BiCu<sub>2</sub>YO<sub>2</sub>Se<sub>2</sub> in P4mm, Zr-for-Y substitution (Zr<sub>Y</sub>), sublattice concentration 1/4
functional: PBEsol
remark: doubtful: the moment doesn't fit the electron count, so bands are partly filled on this k-mesh
computed maximum bandgap in the neighbourhood of the Fermi energy: 0.630 eV
computed ε(lowest unoccupied) − ε(highest occupied): 0.000 eV

SrLi<sub>2</sub>Se<sub>2</sub> in P-3m1, neutral Se vacancy (V<sub>Se</sub>), 30-atom supercell
functional: HSE06
computed maximum bandgap in the neighbourhood of the Fermi energy: 2.066 eV
computed ε(lowest unoccupied) − ε(highest occupied): 1.459 eV

Ga<sub>2</sub>CuAuO<sub>4</sub> in P-6m2, Pt-for-Cu substitution (Pt<sub>Cu</sub>), sublattice concentration 1/4
functional: r2SCAN
computed maximum bandgap in the neighbourhood of the Fermi energy: 0.409 eV
computed ε(lowest unoccupied) − ε(highest occupied): 0.000 eV

BiO<sub>2</sub> in Pnna
functional: vdW-DF-cx
computed maximum bandgap in the neighbourhood of the Fermi energy: 1.234 eV
computed ε(lowest unoccupied) − ε(highest occupied): 1.234 eV
observed: BiO2 (C2/c): band gap 2.0 eV (powder)